Computed values

Task: estimate the DFT-LDA result for a (001)-oriented slab of Ba2IrO4 (around 13 Å in thickness, indices relative to the ordered structure's axes, outermost Ba exchanged for Sr).
Answer: theoretical band-gap energy 0.00 eV

Task: estimate the PET-OMat-S (machine-learned potential) result for MgNi2AgGe2 (Pmn21) (remark: without LO-TO splitting).
Answer: top zone-centre optical mode 259 cm-1

Task: estimate the DFT (PBE) result for La4As3N (Pm-3m).
Answer: bulk modulus K 71 GPa

Task: estimate the LAK result for the (100) facet of titanium orthosilicate (Cmmm) (film 12.5 angstroms in thickness) (remark: doubtful: it includes the strain energy of another functional's geometry).
Answer: specific surface energy 0.83 J m⁻²

Task: estimate the DFT (PBEsol) result for a neutral hydrogen interstitial (H_i) in Mg3ZnO4 (Pm-3m) (32 atoms per supercell) (remark: doubtful).
Answer: total spin moment per cell 0.414 μB and maximum local spin moment 0.091 μB

Q: What does DFT (PBE) give for LiNbO3-type GaFeO3 (remark: not the ground state; doubtful: it includes the strain energy of another functional's geometry)?
A: The E_form is -1.40 eV/atom.

Q: What does PET-MAD-S 1.6 (machine-learned potential) give for HfPtSi2 (Pmc21)?
A: The min. optical phonon freq. at Γ (imag. as negative) is 49.17 cm-1.

Q: What does HSE06 hybrid DFT give for neutral sulfur on the selenium site (S_Se) (site 2 of 5) in Sn3SSe5 (P3m1) (36 atoms per supercell)?
A: The theoretical maximum bandgap in the neighbourhood of the Fermi energy is 1.226 eV and the theoretical energy gap between occupied and unoccupied states is 1.226 eV.
When undoped Sn3SSe5 (alloy, P-3m1) is measured, the optical gap is 1.41 eV (300 K, piezoreflectance).

Q: What does r2SCAN meta-GGA give for Mo8MnCoPt2Ni4 (I4/mmm)?
A: The net magnetic moment μ is 0.11 μ_B/atom.

Q: What does DFT (PBEsol) give for a neutral cadmium vacancy defect (v_Cd) in a sheet of MgCdCl4 (24 atoms per supercell)?
A: The electron affinity (EA) is 5.95 eV.

Task: estimate the r2SCAN meta-GGA result for chalcopyrite MgSnAs2.
Answer: V/N 27.6 Å^3/atom

Task: estimate the DFT (PBE) result for the (010) facet of Cd3ZnO4 (C2/m) (film 8.2 angstroms in thickness).
Answer: average nearest-neighbor distance 2.151 angstrom, slab thickness between the outermost nuclei 6.617 angstrom and separation of the closest pair of atoms 1.910 angstrom

Q: What does DFT (PBE) give for a neutral carbon self-interstitial (C_i) in hexagonal tungsten monocarbide (36-atom simulation cell, +0.5% equibiaxial strain parallel to (0001))?
A: The greatest distance moved by any host atom is 0.665 angstrom.

Q: What does MACE-MPA-0 (machine-learned potential) give for SnPb3Se4 (Pm-3m)?
A: The Γ-point frequency of the computational cell's topmost phonon branch is 85.43 cm-1.

Q: What does DFT (PBE) give for Rb2LiAu3 (P-3m1)?
A: The V/N is 33.7 Å^3/atom.

Q: What does DFT (PBEsol) give for chalcopyrite AgAlSe2 (I-42d)?
A: The V/N is 24.1 Å^3/atom.
Measurements on it find a volume of 23.83 Å³/atom (diffraction).

Task: estimate the r2SCAN meta-GGA result for the (10-10) facet of NiAs-type vanadium monophosphide (film 13.4 angstroms in thickness).
Answer: E_vac − EF 4.85 eV

Task: estimate the DFT-LDA result for the (11-20) facet of WC-type molybdenum monophosphide (film 4.9 angstroms in thickness).
Answer: N(E) within ~0.2 eV of EF 0.434 states/eV per atom

Q: What does DFT (PBEsol) give for the (110) surface of LaVN2F2 (Imma) (10.7 Å film)?
A: The specific surface energy is 0.60 J m⁻².

Q: What does DFT (PBEsol) give for a neutral sodium vacancy defect (v_Na) (site 1 of 2) in Na2Cd3S4 (P-43m) (36 atoms per supercell)?
A: The mean outward displacement of first-shell atoms from the defect site is -0.051 angstrom and the greatest distance moved by any host atom is 0.110 angstrom.

Task: estimate the PET-OMAD-S (machine-learned potential) result for Ta substituting for Zr in ZrTi2 (P-6m2) (1 in 12).
Answer: substitutional energy 0.10 eV

Task: estimate the r2SCAN+SOC result for CsO2 (I4/mmm) (under -2% of biaxial strain in the (001) plane).
Answer: N(E) within ~0.4 eV of EF 1.440 states/eV per atom

Q: What does SevenNet-0 (machine-learned potential) give for the (11-20) facet of nickel monogermanide (R-3m) (film 5.6 angstroms in thickness)?
A: The specific surface energy is 0.76 J m⁻².

Q: What does DFT (PBE) give for a (010) film of PtNiGe2 (about 11 Å thick (on the ordered crystal's own axes), with Si for the outermost Ge)?
A: The average nearest-neighbor distance is 2.414 angstrom, the thickness t measured between outermost atomic centres is 9.855 angstrom and the distance from a substituent to the closest unsubstituted atom of the slab is 2.307 angstrom.